First-principles data

Within PET-OMAD-S (machine-learned potential), intermetallic Y$_{3}$CuZn$_{2}$ (space group P4/mmm) is found to have a volume of 21.3 Å³/atom.
Within GGA-PBEsol, the lanthanum thorium platinum silicide LaThPt$_{4}$Si$_{4}$ (space group Cmmm) is found to have a volume of 17.7 Å³/atom.
the copper nickel aluminum telluride Cu$_{2}$NiAlTe$_{4}$ (space group I$\bar{4}$2m) was studied in BEEF-vdW, where its volume equals 27.0 Å³/atom.
Within GGA-PBEsol, NaCl-type CdTe is found to have a volume of 27.1 Å³/atom. As measured, CdTe (F-43m) has a volume of 34.01 Å³/atom (diffraction).
the strontium lead fluoride SrPb$_{2}$F$_{6}$ (space group Immm) was studied in GGA-PBEsol, where its volume equals 16.7 Å³/atom.
Within r²SCAN, InAl$_{2}$P$_{2}$As (space group I$\bar{4}$m2) is found to have a volume of 22.9 Å³/atom.
Within HSE, the magnesium sulfide MgS (space group I$\bar{4}$3m) is found to have a volume of 28.5 Å³/atom. In the lab, MgS (Fm-3m) shows a volume of 17.61 Å³/atom (diffraction).
CuHg2AlS4 (space group I-4) was studied in PET-MAD-S 1.6 (machine-learned potential), where its volume equals 21.9 Å³/atom.
Within rVV10, the vanadium sulfide VS$_{2}$ (space group Cmcm) is found to have a volume of 17.6 Å³/atom.
intermetallic ZrRuFeSn (space group F$\bar{4}$3m) was studied in GGA-PBEsol, where its volume equals 15.6 Å³/atom.
intermetallic LaRuZn (space group P$\bar{6}$2m) was studied in PET-MAD-S 1.6 (machine-learned potential), where its volume equals 19.9 Å³/atom.
Within GGA-PBEsol, hcp Au is found to have a volume of 17.3 Å³/atom. As measured, Au (P63/mmc) has a volume of 17.77 Å³/atom (diffraction).